With PBE, we obtain for GeSiO4 in C2221 (on the lattice of SnSiO4) a nearest-neighbor distance averaged over all atoms of 1.656 Å and a mean bond length between the Ge site and its 4 nearest neighbours of 1.754 Å.
As measured, LiO (P63/mmc) has an optical gap of 3.0 eV (powder, 295 K, UV/Vis diffuse reflectance). With GW (G₀W₀@PBE), we obtain for hexagonal LiO in P63/mmc a calculated E_gap of 5.31 eV.
Calculations on Fe5Pt in P-3m1 with PBE yield a theoretical density of 10.23 g cm⁻³, a nearest-neighbor distance averaged over all atoms of 2.541 Å, an a-axis lattice constant of 2.683 Å, a unit-cell parameter c of 12.34 Å and a mean bond length between the Pt site and its 12 nearest neighbours of 2.690 Å.
With HSE06, we obtain for LiLaHfTiO6 in F-43m (P = 2.5 GPa) a calculated E_gap of 3.90 eV.
With PBE+D3(BJ), we obtain for CuSnO2 in P4mm a bulk modulus K of 39 GPa.
With mBJ, we obtain for ordered Sn0.2Si0.8C in Imm2 (+1% biaxial strain in (001), no Poisson relaxation) (remark: doubtful) an orientationally averaged effective hole mass (harmonic average) of 0.650 mₑ.
In experiments on Ba0.5Sr0.5TiO3 (alloy, Pm-3m), the optical gap is 3.2 eV (film, spin-coated at 8000 rpm on Si(100), annealed 850 C, reflectance Tauc plot). With PBE0, we obtain for BaSrTi2O6 in P4mm (uniaxial [100] strain of -1.2%) a calculated E_gap of 4.06 eV.
When LaMnO3 (Pnma) is measured, the formation enthalpy is -2.954 eV/atom (298.15 K, experimental standard enthalpy). With PBE, we obtain for LaMnO3 in R-3c (spins ferromagnetic) (remark: doubtful: it includes the strain energy of another functional's geometry) an E_form of -2.73 eV atom⁻¹.
In the lab, unstrained HgS (F-43m) shows a volume of 25.05 Å³/atom (diffraction). With PET-MAD-S 1.6 (machine-learned potential), we obtain for wurtzite HgS (uniaxial [11-20] strain of -2.4%) a volume of 26.0 A^3/atom.
Calculations on TaNbS5 in I4mm with PBEsol yield an E_form of -0.49 eV atom⁻¹.
With HSE06@PBE, we obtain for MgCdZnS3 in P3m1 a calculated E_gap of 2.76 eV.
With PBEsol+D3(BJ), we obtain for Zn2SSe in P-4m2 an energy relative to the P3m1 phase of -4.61 meV atom⁻¹.